Calculated properties

Experiment gives CuGaS2 (chalcopyrite, I-42d) a band gap of 2.43 eV. With GGA-PBEsol, we obtain for copper gallium sulfide (P63/mmc) a computed direct band gap of 0.542 eV.
With LAK, we obtain for HfTi2TaSi4 (Pmmm) (remark: doubtful: it includes the strain energy of another functional's geometry) a formation enthalpy of -0.32 eV/atom.
Calculations on Ba2TiSnO6 (Fm-3m) (+1.5% biaxial strain in the (110) plane) with rigid-ion Morse (force field) yield an average volume per atom of 13.7 Å³ per atom.
Calculations on Mg2HgZnSe4 (P4mm) with PBE+D3 (remark: doubtful: it includes the strain energy of another functional's geometry) yield a formation enthalpy of -0.76 eV/atom.
Calculations on Pb2TiNbO6 (P4/mmm) with SevenNet-l3i5 (machine-learned potential) yield a formation enthalpy of -2.12 eV/atom.
With GGA-PBEsol, we obtain for Sr2TiSnO6 (Amm2) a formation enthalpy of -2.76 eV/atom.
When Al0.5Ga0.5Sb (alloy, F-43m) is measured, the Knoop hardness is 335 kgf/mm² (polycrystal). Calculations on GaAlSb2 (Cm) with PET-MAD-S 1.6 (machine-learned potential) yield a G_Hill of 29.22 GPa, a Hill Young's modulus E_H of 73.49 GPa, a VRH Poisson's ratio of 0.257, an empirically predicted hardness H_V of 4.413 GPa, a longitudinal wave speed c_L in a polycrystal of 4.302 km/s and a v_t (polycrystal) of 2.459 km/s.
With WC, we obtain for Mn2SSe (P3m1) (remark: not the ground state; doubtful) a DOS near E_F (about ±0.2 eV) of 0.409 states/eV per atom and a spin polarization near E_F of -39.25 %.
Calculations on RbCl (Pm-3m) (-1.2% biaxial strain in the (110) plane) with RPBE yield a strain energy per atom of 0.619 meV/atom and an average in-plane normal stress (+ tensile, − compressive) of -0.256 GPa.
Calculations on D022 VAl3 (I4/mmm) with GGA-PBE yield an average band velocity magnitude at E_F of 2.247 10⁵ m/s.
With GGA-PBE, we obtain for Mn2IrCu (Pmmm) (+1.2% axial strain in the [100] direction) a lattice parameter a of 2.757 Å, a length of lattice vector b of 3.643 Å, a unit cell dimension c of 5.258 Å, a crystal density of 11.50 g/cm³, an average nearest-neighbor distance of 2.603 Å and a smallest first-neighbour distance of manganese of 2.580 Å.
With LDA, we obtain for InGaAsSb (Pmm2) (-0.75% biaxial strain parallel to (010)) a strain energy per atom of 1.105 meV/atom and an average in-plane normal stress (+ tensile, − compressive) of -0.860 GPa.